Simulation summary

* MgZnO2 [Pmmn]: r2SCANh calculated minimum direct band gap 4.571 eV; vs measured: MgZnO2 (alloy, P63mc): band gap 4.5 eV (film)
* InGaAlAs3 [P3m1], +1.5% uniaxial strain along [0001]: DFT-PBEsol (remark: doubtful: the gap is so narrow that the bands may be crossed or inverted) calculated minimum direct band gap 0.077 eV
* RbAuS [Cmcm], on the lattice of KAuS: GW (G0W0 from r2SCAN) calculated minimum direct band gap 3.511 eV
* SrC2 [P42/mnm]: GW (G0W0 from r2SCAN) calculated minimum direct band gap 4.889 eV
* Zr3TeSe5 [P31m]: HSE12s calculated minimum direct band gap 1.549 eV
* LiCdPO4 [I-4]: DFT-HSE06 calculated minimum direct band gap 5.775 eV
* Al3GaO4 [P1]: DFT (LDA) calculated minimum direct band gap 2.438 eV
* SrPdF6 [Fm-3m]: GW (G0W0 from r2SCAN) calculated minimum direct band gap 6.615 eV
* zincblende MgSe, +2.4% biaxial strain in the (111) plane: DD-RSH-CAM calculated minimum direct band gap 3.959 eV; vs measured: unstrained MgSe (zinc blende, F-43m): band gap 4.05 eV (300 K)
* MgZn5Te6 [P3m1], +1.6% biaxial strain in the (10-10) plane: TPSSh calculated minimum direct band gap 1.928 eV
* BaTiF6 [R-3m]: DFT-HSE06 calculated minimum direct band gap 6.820 eV
* SnBr2 [C2/m]: optB88-vdW calculated minimum direct band gap 2.051 eV; vs measured: SnBr2 (Pnma): band gap 3.5 eV (single crystal, 300 K, optical absorption)